With DFT-HSE06, we obtain for LiAu (P4/nmm, tetragonal) (superlattice, 2/2 stacking) a calculated E_g of 0.00 eV.
With DFT-PBEsol, we obtain for Mg2PtCu (P4/mmm) a bulk resistivity × MFP, basal plane of 8.492 10⁻¹⁶ Ω m², a ρλ figure of merit for c-axis transport of 16.59 10⁻¹⁶ Ω m², a ν_VRH of 0.374, a longitudinal acoustic velocity (polycrystalline average) of 4.117 km/s, a transverse elastic wave velocity in the polycrystal of 1.844 km/s and a Debye temperature derived from elastic moduli of 249.8 K.
Calculations on Rh2GaGe (Fm-3m, cubic) with revTPSS yield a volume per atom of 13.7 Å^3/atom.
Calculations on ordered GaP0.75As0.25 (R3m, rhombohedral) with DFT-PBEsol (remark: without LO-TO splitting) yield a highest optical phonon frequency at Γ of 374 cm-1.
Calculations on Mg2IrCu3 (R-3m, rhombohedral) with DFT-r2SCAN yield a cell parameter a of 4.822 Å, a c lattice constant of 12.93 Å, a calculated density of 8.259 g cm⁻³, a mean nearest-neighbour distance of 2.576 Å and an average nearest-neighbor distance around Mg (CN = 16) of 2.950 Å.
With DFT (LDA), we obtain for Na2RuI6 (R-3, rhombohedral) a net spin moment of 0.20 Bohr magnetons per atom.
Calculations on AuCuGa2O4 (P-6m2, hexagonal) (at p = 16 GPa) with DFT-HSE06 yield a calculated direct gap E_g,dir of 2.520 eV.
With rVV10, we obtain for La2TeSeS (P2/m, monoclinic) a G_H of 10.60 GPa, an E_VRH of 28.38 GPa, a highest zone-center phonon frequency of the computed cell of 209.2 cm-1, a ΔH_mix relative to La2Te2S (R-3m) and La2Se2S (R-3m) of 2.366 meV/atom and a ν_VRH of 0.339.
With PET-OMat-S+D3(BJ) (machine-learned potential), we obtain for NaCaAs (F-43m, cubic) a volume per atom of 26.7 Å^3/atom.
With PET-OMat-S (machine-learned potential), we obtain for SrLaIr4 (F-43m, cubic) a lowest zone-center optical phonon frequency (negative if imaginary) of 44.46 cm-1.
Calculations on HfTa2N (P4/nmm, tetragonal) with DFT (LDA) yield an electronic DOS in a window of about ±0.2 eV centered on the Fermi energy of 0.665 states/eV per atom.
With DFT-r2SCAN, we obtain for SrCu2O2 (I41/amd, tetragonal) a calculated direct gap E_g,dir of 2.122 eV. In experiments on it, the band gap is 3.3 eV.
With HSE06+D3(BJ), we obtain for HgSbS3 (Cmc21, orthorhombic) a volume per atom of 22.4 Å^3/atom.
With DFT-PBEsol, we obtain for Sn7SSe5Te (R3m, rhombohedral) (cell parameters taken from Ge7SSe5Te) a mean nearest-neighbour distance of 2.791 Å and a Sn-site bond distance averaged over the first neighbor shell of 2.799 Å.
With DFT-HSE06, we obtain for CdCu2SiSe4 (I-42m, tetragonal) a calculated E_g of 1.54 eV.
Calculations on Ti2Ge (I4/mcm, tetragonal) with MACE-MPA-0 (machine-learned potential) yield a ΔH_f of -0.55 eV per atom.